DFT results

| crystal | space group | case | functional | remark | result | experiment |
|---|---|---|---|---|---|---|
| rhombohedral LaGaO3 | R-3c | Eu substituting for La, 1 in 8 | DFT-HSE06 | - | calculated largest spacing between adjacent energy levels near the Fermi level 3.505 eV; calculated ε(lowest unoccupied) − ε(highest occupied) 2.069 eV; total magnetic moment per cell 6 μB; maximum local spin moment 5.920 μB | undoped LaGaO3 (Pnma): band gap 4.4 eV |
| In₂Cu₃Pd₄ | C2/m | (010) surface plane, 6.0-Å-thick slab | HISS | - | E_vac − EF 4.63 eV | - |
| Ti4MoIr3 | I4/mmm | (100) surface, 4.4 Å film | DFT-HSE06 | doubtful: it includes the strain energy of another functional's geometry | E_surf 2.45 J m-2 | - |
| TaMo₂TiS₈ | P-6m2 | selenium substitutional on sulfur (site 1 of 4), dopant: Se, 12.5% | GFN1-xTB (tight binding) | doubtful: it relaxed to a cell whose proportions differ from the given one's by over 8% | electronic DOS in a window of about ±0.4 eV centered on the Fermi energy 0.499 states/eV per atom | - |